Crystal & Space group & Case & Method & Remark & Result & observed \\
\hline
Cs3Rb5(SeH)4I4 & R3m & - & r2SCAN+rVV10 & - & G-modulus 5 GPa; Young modulus 13 GPa & - \\
orthorhombic SnNa & Cmcm & - & rev-vdW-DF2 & - & atomic volume 27.8 Å³ per atom & SnNa (I41/acd): volume = 29.73 Å³/atom (diffraction) \\
trigonal Ga$_{4}$Mg$_{7}$Ba$_{2}$Rb$_{2}$F$_{24}$ & P$\bar{3}$m1 & (01$\bar{1}$3) surface plane & DFT-r2SCAN & - & γ$_{surf}$ 0.47 J m-2 & - \\
triclinic Ta$_{2}$HfMg$_{3}$Nd$_{2}$La$_{2}$Ba$_{2}$O$_{18}$ & P$\bar{1}$ & - & DFT-r2SCAN & - & volumetric mass density 7.41 g cm⁻³; formation energy ΔE$_{cp}$ relative to the most competing phases 13 meV per atom & - \\
orthorhombic Zr$_{2}$O & Pnnm & - & linear response in r2SCAN & - & electron-phonon coupling constant λ 0.32 & - \\
tetragonal Sn$_{6}$ZnMg$_{5}$Sb$_{12}$ & I$\bar{4}$ & (101) surface plane & DFT-r2SCAN & may be polar & γ$_{surf}$ 0.56 J m-2 & - \\
monoclinic Ni$_{4}$WTa$_{3}$B$_{4}$ & Pm & - & DFT-r2SCAN & - & B$_{0}$ 301 GPa & - \\
CoRuSi2 & P4/mmm & - & DFT-r2SCAN & - & atomic volume 11.5 Å³ per atom & - \\
orthorhombic CaF$_{2}$ (calcium fluoride) & Pnma & (001) surface plane & DFT-r2SCAN & - & γ$_{surf}$ 0.66 J m-2 & CaF2 (Fm-3m): surface energy = 0.45 J/m² (298 K) \\
LiPt2Sn3 & P63/mmc & - & DFT-r2SCAN & - & magnetic moment per atom 0.00 μB per atom & - \\
tetragonal Be$_{2}$CuBSe$_{4}$ & I$\bar{4}$2m & - & DFT-HSE06 & - & calculated energy band gap 3.06 eV & - \\
tetragonal Sn$_{2}$ZnIr$_{2}$ & P$\bar{4}$c2 & - & DFT-r2SCAN & - & atomic volume 18.0 Å³ per atom & - \\
Cd2Te3O8 & P1 & (001) surface & DFT-r2SCAN & - & γ$_{surf}$ 0.37 J m-2 & - \\
Cu2ZnGeTe4 & I-42m & temperature: 300, bands: hse06 & Boltzmann transport with scattering in proportion to the density of states (r2SCAN's bands fitted to HSE06's, with spin-orbit coupling) & - & thermopower of the undoped material at 300 K with DOS-proportional scattering -158 μV/K & - \\
monoclinic Zr$_{5}$N$_{6}$ & C2/m & - & DFT-r2SCAN & - & smallest eigenvalue of the plasma frequency tensor 4.11 eV; intermediate principal plasma energy normalized to the largest 0.89; solar absorptance of a flat surface 54 %; visible light transmittance of a film 200 nm thick 11 %; quasi-static Q$_{LSPR}$ (−ε$_{1}$/ε$_{2}$) at 555 nm 0.00; power reflection coefficient at 555 nm 14 % & - \\
CdGeN2 & I-42d & temperature: 300, grain: 20 & Boltzmann equation in PET-MAD, on a structure that the potential relaxed and DFT didn't & - & mean LTC at 300 K (phonon Boltzmann equation, machine-learned force field) 25.57 W/m-K; lattice thermal conductivity along the most conductive direction at 300 K from the Boltzmann transport equation with a machine-learned potential 26.66 W/m-K; lattice thermal conductivity along the least conductive direction at 300 K (BTE, machine-learned potential) 23.39 W/m-K; lattice thermal conductivity anisotropy ratio κ$_{max}$/κ$_{min}$ at 300 K (BTE, machine-learned potential) 1.14; direction-averaged LTC in the isotopically pure limit at 300 K (MLP-based phonon BTE) 26.81 W/m-K; MLIP-BTE average phonon linewidth normalized by frequency at 300 K 0.71 % & - \\
rhombohedral Al$_{4}$Pt$_{2}$Li & R$\bar{3}$m & - & DFT-r2SCAN & - & smallest eigenvalue of the plasma frequency tensor 7.36 eV; intermediate principal plasma energy normalized to the largest 1; solar absorptance of a flat surface 22 %; visible light transmittance of a film 10 nm thick 69 %; quasi-static Q$_{LSPR}$ (−ε$_{1}$/ε$_{2}$) at 800 nm 4.47; power reflection coefficient at 800 nm 92 % & - \\
cubic MgRbBO$_{3}$ & P2$_{1}$3 & - & DFT-r2SCAN & - & B$_{0}$ 62 GPa & - \\
SrO3 & Aea2 & - & DFT-r2SCAN & - & r2SCAN phonon thermal conductivity in the a direction at 300 K from Boltzmann transport theory 2.50 W/m-K; b-axis lattice thermal conductivity at 300 K from the Boltzmann transport equation with r2SCAN 2.64 W/m-K; lattice contribution to the c-axis thermal conductivity at 300 K from Boltzmann transport theory at the r2SCAN level 2.20 W/m-K; κ-weighted median phonon MFP (r2SCAN, BTE, 300 K) 9.7 nm; mean κ$_{lat}$ at 300 K with no phonon–isotope scattering (r2SCAN phonon BTE) 2.45 W/m-K; 4-phonon to total scattering rate ratio for heat-carrying modes (phonon BTE, r2SCAN, 300 K) 32.9 % & - \\
Ba3CdCo2O6 & C2 & - & Boltzmann equation in r2SCAN+U & - & κ$_{C}$/(κ$_{P}$ + κ$_{C}$) at T = 300 K (r2SCAN+U phonon BTE) 28.00 %; mean relative phonon linewidth at 300 K (BTE, r2SCAN+U) 4.50 % & - \\
Pd5BH4 & R-3m & - & DFT-r2SCAN & - & atomic volume 9.8 Å³ per atom & - \\
hexagonal MgYBa$_{2}$Sb$_{3}$ & P6$_{3}$/mmc & temperature: 600, bands: hse06, carriers: electrons, doping: 19 & r2SCAN's bands fitted to HSE06's (with spin-orbit coupling) & - & E$_{g}$ used (HSE06+SOC) 0.29 eV & - \\
orthorhombic NiYSi$_{2}$ & Cmcm & (001) surface plane, without spin polarization & DFT-r2SCAN & - & γ$_{surf}$ 1.47 J m-2 & - \\
CaLaCrO4F3 & Cc & - & DFT-r2SCAN & - & volumetric mass density 4.22 g cm⁻³; formation energy ΔE$_{cp}$ relative to the most competing phases 99 meV per atom; atomisation energy per atom 5.57 eV/atom & - \\
cubic Ga$_{4}$Si$_{3}$P$_{4}$N$_{12}$ & P$\bar{4}$3n & - & DFT-r2SCAN & - & atomic volume 12.1 Å³ per atom & - \\
orthorhombic AgTl$_{2}$BrCl$_{2}$ & Pnma & - & r2SCAN with the gap of HSE06, with independent particles & - & 193 nm k value of the film 1.38; n$_{film}$(193 nm) 2.54 & - \\
rhombohedral SnHfO$_{3}$ & R3m & - & r2SCAN+rVV10 & - & calculated energy band gap 3.11 eV & - \\
orthorhombic AlBeKAsP & Imm2 & (001) surface plane & r2SCAN+rVV10 & - & γ$_{surf}$ 0.45 J m-2 & - \\
triclinic Ni$_{6}$K$_{5}$O$_{12}$ & P1 & - & r2SCAN+U & - & atomic volume 15.2 Å³ per atom & - \\
orthorhombic HfSi$_{2}$ (hafnium disilicide) & Fddd & - & DFT-PBEsol & - & atomic volume 15.7 Å³ per atom & HfSi2 (Cmcm): volume = 16.23 Å³/atom (diffraction) \\
Ir2Si3 & P63/mmc & - & DFT-r2SCAN & - & volumetric mass density 10.24 g cm⁻³; formation energy ΔE$_{cp}$ relative to the most competing phases 111 meV per atom; atomisation energy per atom 6.22 eV/atom; density of states at the Fermi level 0.29 per eV per atom & - \\
cubic Hf$_{3}$CaN$_{4}$ & Pm$\bar{3}$m & - & G0W0@r2SCAN & - & hot-electron lifetime at 2 eV (G0W0) 7.2 fs; electron inelastic mean free path λ at 2 eV in the G0W0 approximation 6.1 nm; electron inelastic mean free path λ at 5 eV in the G0W0 approximation 1.5 nm; inelastic lifetime τ of 2 eV holes in the G0W0 approximation 7.8 fs; inelastic mean free path (IMFP) of 2 eV holes from G₀W₀ 5.4 nm & - \\